MACE-MPA-0 (machine-learned potential) predicts that K2 Nb1 O6 Ta1 [P4/mmm, No. 123] has a formation energy of -2.70 eV per atom.

r2SCAN predicts that ScFeGe [I4/mmm] (spins ferromagnetic) (remark: doubtful: it relaxed to a cell whose proportions differ from the given one's by over 8%) has a net magnetic moment of 0.77 μB per atom.

evGW0@r²SCAN gives H1 Na1 S1 [Pmc21, No. 26] a computed band gap of 6.08 eV.

PBEsol gives Hf6AlGaN [F-43m] a volume of 18.0 Å³ per atom.

GW (G₀W₀@r²SCAN) predicts that C4H5AsO4S [P-1] has a computed band gap of 4.87 eV.

r2SCAN predicts that Ag1 Cl6 Cu1 [P312, No. 149] has a density of 3.750 g/cm³, a mean distance to the nearest neighbour of 2.355 Å, a lattice constant a of 5.922 Å, a lattice constant c of 5.600 Å and a mean distance from the Cl site to its 2 nearest neighbours of 2.417 Å.

HISS predicts that YRu2GeP [I4mm] has a volume of 16.2 Å³ per atom.

PBE0 gives Ca4Mg2As2BiSb [Cm] a computed band gap of 2.26 eV.

PBEsol predicts that Br2 Fr3 H1 [P-3m1, No. 164] (on the lattice of Fr3HCl2) has a bulk modulus of 15 GPa.

vdW-DF-cx gives a sheet of Ge2SeTe (-0.75% biaxial strain in its plane) (remark: doubtful) an electron affinity of 3.56 eV.

PBEsol predicts that Co1 O6 Pd1 Sr1 [P-31c, No. 163] has a volume of 12.9 Å³ per atom.

PBEsol gives Cs2NaScCl6 double perovskite [Fm-3m] a volume of 28.3 Å³ per atom.

LAK gives Fe1 Pd5 [R32, No. 155] a density of states within about 0.2 eV of the Fermi level of 0.631 states/eV per atom, a spin polarisation near the Fermi level of -60.11 % and a largest spin moment on one atom of 3.579 μB.

PET-OMat-S (machine-learned potential) predicts that Al1 Cu5 Nb2 [Pmmm, No. 47] has a lowest optical phonon at the zone centre (negative if imaginary) of 44.18 cm⁻¹.

PET-OMat-S (machine-learned potential) gives Al1 Sb1 Se1 Zn1 [R3m, No. 160] (on the lattice of CdAlSbSe) (remark: doubtful: a control may not isolate what it is meant to, or may not be quite as described) a bulk modulus of 29 GPa.

LDA predicts that NbSeSH [R3m] (-4.5% uniaxial strain along [11-20]) has a hole mass (harmonic mean over directions) of 0.720 m_e.

r²SCAN+SOC predicts that L21 TaCo2Al has a net magnetic moment of 0.50 μB per atom. As measured, it has a saturation moment per atom of 0.375 μB (L2_1).

LDA gives Ga1 Mn1 Pd2 [Fm-3m, No. 225] a density of states within about 0.2 eV of the Fermi level of 0.493 states/eV per atom, a mean Fermi velocity of 6.196 10⁵ m/s, a spin polarisation near the Fermi level of -22.03 % and a largest spin moment on one atom of 3.819 μB.

PBEsol+D3(BJ) gives Ba1 O3 Sr3 [Imm2, No. 44] (+1% biaxial strain in the (001) plane, other dimensions held) (remark: doubtful: the gap is so narrow that the bands may be inverted) a mean electron effective mass of 0.24 electron masses.

r2SCAN gives alpha-cristobalite GeO2 (+2.4% shear strain between [100] and [001]) a mean electron effective mass of 0.44 electron masses.

MACE-MPA-0 (machine-learned potential) gives B4 Cr1 Mo1 Nb4 [P4/m, No. 83] (on the lattice of Nb4CrCuB4) a shear modulus (Hill average) of 181.7 GPa, a Young's modulus (Hill average) of 467.7 GPa, an elastic constant C11 of 580.5 GPa, an elastic constant C12 of 242.5 GPa, an elastic constant C13 of 269.6 GPa and an elastic constant C33 of 571.2 GPa.

PET-MAD-S 1.6 (machine-learned potential) predicts that Sr2MgPd4Sb3 [P-4m2] (+1.2% biaxial strain in the (100) plane) has an energy relative to the unstrained cell of 2.710 meV/atom and a mean in-plane stress, positive in tension of 1.573 GPa.

r2SCAN gives Cd1 I3 Na1 [R-3, No. 148] (-1% biaxial strain in the (0001) plane) a mean electron effective mass of 0.32 electron masses.

MACE-MPA-0 (machine-learned potential) gives Ca2 Cu1 O3 [Immm, No. 71] (at 10 GPa) a volume of 12.0 Å³ per atom. Experimentally, Ca2 Cu1 O3 (Immm) at ambient pressure has a volume of 12.56 Å³/atom (diffraction).

LDA gives TaCo3Al2 [P4/mmm] a volume of 11.8 Å³ per atom.

r2SCAN gives ordered InAs0.5P0.5 [Imma, No. 74] a volume of 21.9 Å³ per atom.

r2SCAN predicts that Co1 Fe2 Zn1 [P4mm, No. 99] has a density of states within about 0.2 eV of the Fermi level of 0.311 states/eV per atom, a mean Fermi velocity of 5.206 10⁵ m/s, a spin polarisation near the Fermi level of -1.96 % and a largest spin moment on one atom of 2.867 μB.

PBEsol predicts that Al1 P1 Rb1 [C2/m, No. 12] (-0.8% uniaxial strain along [010]) has a volume of 25.1 Å³ per atom.

SG4 gives As1 In4 N1 P2 [Pm, No. 6] a computed band gap of 0.00 eV.

r2SCAN predicts that ordered Cd0.4Hg0.6S [R3m, No. 160] (-2.4% uniaxial strain along [1-100]) has a computed smallest direct gap of 0.260 eV.

MACE-MPA-0 (machine-learned potential) gives Au1 Rh3 [Pm-3m, No. 221] a volume of 15.0 Å³ per atom.

HSE06 predicts that Au1 F6 Rb2 Tl1 [Fm-3m, No. 225] has a computed smallest direct gap of 0.404 eV.